DFT results

In the lab, unstrained CuAlO2 (R-3m) shows an electronic permittivity of 5.1 (single crystal, in the basal plane, fit to refractive-index dispersion from interference fringes).
Q: What does r²SCAN+D4 give for delafossite copper aluminum oxide [R-3m] (-0.8% [11-20] uniaxial strain)?
A: The lowest zone-center optical phonon frequency (negative if imaginary) is 156.4 cm^-1, the ⟨ε_∞⟩ is 5.292 and the static refractive index n(0) averaged over directions is 2.300.

Task: estimate the RS-DDH result for YSc2Al3N6 [P-3m1].
Answer: computed band gap 0.9 eV

Q: What does DFT-HSE06 give for Mg2ScSn [P4/mmm] (+2.4% biaxial strain in (001), no Poisson relaxation) (remark: without LO-TO splitting)?
A: The top zone-centre optical mode is 258 cm^-1.

Measurements on Ta2O5 (phase not stated) find a band gap of 3.9 eV.
Q: What does DFT-HSE06 give for tantalum pentoxide [Cmmm]?
A: The computed band gap is 3.6 eV.

Q: What does DFT-HSE06 give for KCl2F [P4/mmm] (lattice parameters set to RbCl2F values)?
A: The computed band gap is 3.9 eV.

Q: What does DFT (LDA) give for TiAuSi2 [P4/mmm] (on the lattice of TiAuAl2)?
A: The electronic density of states near the Fermi level (within about 0.2 eV) is 0.582 states/eV per atom and the average band velocity magnitude at E_F is 4.321 10⁵ m/s.

Q: What does DFT-HSE06 give for AuZnGaSe3 [Cm]?
A: The computed minimum vertical band gap is 0.451 eV.

Q: What does DFT (LDA) give for AgAl4Si [I41/amd] (remark: doubtful: it includes the strain energy of another functional's geometry)?
A: The enthalpy of formation is 0.0 eV/atom.

Q: What does MACE-MPA-0 (machine-learned potential) give for ordered Mg0.5Zn0.25Cd0.25O [I-4]?
A: The shear modulus (VRH average) is 34.55 GPa, the isotropic Young's modulus in the Voigt–Reuss–Hill (VRH) scheme is 93.01 GPa, the maximum phonon frequency at Γ (simulation cell) is 499.5 cm^-1, the alloy formation enthalpy from the I-42d parent compounds MgCdO2 and MgZnO2 is 11.61 meV per atom, the Poisson's ratio (Hill) is 0.346 and the v_L (polycrystal) is 5.690 km/s.

Task: estimate the DFT-HSE06 result for Mg2Cd3HgSe6 [P3m1].
Answer: computed band gap 1.3 eV

Q: What does DFT-r2SCAN give for CdScAsSe [R3m]?
A: The volumetric mass density is 4.530 g/cm3, the average nearest-neighbor distance is 2.606 Å, the lattice constant a is 4.327 Å, the c-axis lattice parameter is 21.11 Å and the ⟨d⟩ from the Sc site to its 4 NNs is 2.616 Å.

Q: What does DFT-r2SCAN give for Mg3PCl3 [Pm]?
A: The enthalpy of formation is -1.6 eV/atom.

Q: What does DFT-PBEsol give for KYIn2I5Cl [P1]?
A: The enthalpy of formation is -1.3 eV/atom.

When CaMoO4 (I41/a) is measured, the refractive index is 1.974 (powellite, tetragonal, at 589 nm).
Task: estimate the HSE06+BSE result for scheelite-type CaMoO4 [I41/a].
Answer: binding energy E_b of the lowest-energy direct exciton 1.440 eV, lowest bright exciton energy 3.964 eV and RI at 589 nm (incl. excitons) 2.078

Task: estimate the DFT-HSE06 result for Ni6SnSb [P-6m2].
Answer: electronic density of states near the Fermi level (within about 0.4 eV) 0.406 states/eV per atom, shear modulus (VRH average) 72.05 GPa, isotropic Young's modulus in the Voigt–Reuss–Hill (VRH) scheme 191.4 GPa, maximum phonon frequency at Γ (simulation cell) 260.2 cm^-1, alloy formation enthalpy from the P63/mmc parent compounds Ni3Sn and Ni3Sb -3.19 meV per atom and Poisson's ratio (Hill) 0.328

Q: What does DFT-HSE06 give for TaRhPtPd [I-4m2]?
A: The computed band gap is 0.0 eV.

Task: estimate the DFT-r2SCAN result for Au3Cu2In [P-6m2].
Answer: elastic stiffness c44 35.68 GPa, Poisson's ratio (Hill) 0.436, v_L (polycrystal) 3.241 km/s, transverse sound velocity v_t of the polycrystalline aggregate 1.091 km/s and Debye temperature from elastic wave velocities 145.1 K

Q: What does DFT-r2SCAN give for CdB2PbO6 [R-3] (+2.4% biaxial strain in the (10-10) plane) (remark: without LO-TO splitting)?
A: The top zone-centre optical mode is 1214 cm^-1.

Task: estimate the DFT-PBEsol result for In2Ga3BN6 [Pmm2].
Answer: computed band gap 0.7 eV

Task: estimate the WC result for TiMoRu3Co3 [P4mm].
Answer: computed band gap 0.0 eV

Task: estimate the PET-OMAD-S (machine-learned potential) result for CdHgZnSe3 [Cm].
Answer: average volume per atom 26 Å³ per atom

Q: What does DFT-r2SCAN give for CsYS2 [R-3m] (lattice parameters set to CsLaS2 values)?
A: The average nearest-neighbor distance is 3.060 Å and the ⟨d⟩ from the Y site to its 6 NNs is 2.866 Å.

Task: estimate the DFT-HSE06 result for Zr6WPt [I4/mmm] (on the lattice of Nb6WPt) (remark: without LO-TO splitting).
Answer: top zone-centre optical mode 252 cm^-1

Task: estimate the DFT-r2SCAN result for KAuC2 [P4_2/mmc].
Answer: lowest zone-center optical phonon frequency (negative if imaginary) 25.05 cm^-1

Task: estimate the vdW-DF-cx result for NaRbSe [P4/nmm] (remark: without LO-TO splitting).
Answer: top zone-centre optical mode 194 cm^-1

Q: What does BEEF-vdW give for CuIn2AsSe2 [I-4m2] (under biaxial strain of -1.5% in the (001) plane)?
A: The average volume per atom is 27 Å³ per atom.

Task: estimate the DFT-r2SCAN result for BeAlSiPN2 [Cc].
Answer: average electron effective mass 0.56 mₑ

Task: estimate the DFT-PBEsol result for Pb4CdSnTe6 [P-3m1].
Answer: average volume per atom 32 Å³ per atom

Task: estimate the DFT-r2SCAN result for ordered PtGa0.25Al0.75 [P4/mmm].
Answer: electronic density of states near the Fermi level (within about 0.2 eV) 0.312 states/eV per atom

Q: What does DFT-r2SCAN give for PdCu4Sn [F-43m] (remark: without LO-TO splitting)?
A: The top zone-centre optical mode is 333 cm^-1.

Task: estimate the DFT-r2SCAN result for Y3PdHg2 [P-3m1].
Answer: enthalpy of formation -0.7 eV/atom

Task: estimate the DFT-PBEsol result for YRu2In2C [P4/mmm].
Answer: bulk modulus B_0 150 GPa